Computed values

rVV10 gives monoclinic ZrICl (C2/m) a volume of 27.4 Å³ per atom.

HSEsol predicts that orthorhombic SnPtO4 (Cmmm) (-0.75% biaxial strain in the (100) plane) has a volume of 11.0 Å³ per atom.

DFT-PBEsol gives rutile-type WO2 (-1% biaxial strain in the (100) plane) a volume of 10.8 Å³ per atom. When unstrained WO2 (P21/c) is measured, the volume is 11.09 Å³/atom (diffraction).

MACE-MPA-0 (machine-learned potential) predicts that hexagonal SrLi6Zn4 (P-6m2) has a volume of 19.5 Å³ per atom.

DFT-PBEsol gives orthorhombic Li2CuTaSe2S2 (Fmm2) a volume of 21.5 Å³ per atom.

hybrid DFT (HSE06) gives trigonal In2Ga3Al3As8 (P3m1) a volume of 24.2 Å³ per atom.

SCAN predicts that hexagonal RbIrS2 (P6_3/mmc) has a volume of 20.8 Å³ per atom.

MACE-MPA-0 (machine-learned potential) gives rhombohedral Hf4IrNi3 (R-3m) a volume of 16.6 Å³ per atom.

DFT-PBEsol gives trigonal CuRhF6 (P-31c) a volume of 11.4 Å³ per atom.

DFT-PBEsol predicts that cubic Pb2HfNbO6 (Fm-3m) has a volume of 13.6 Å³ per atom.

DFT (r2SCAN) gives cubic MnZnGa4O8 (F-43m) (+2% biaxial strain in the (111) plane) a volume of 10.9 Å³ per atom.

DFT (r2SCAN) gives orthorhombic ZrTi3Ge2 (Fmm2) a volume of 17.2 Å³ per atom.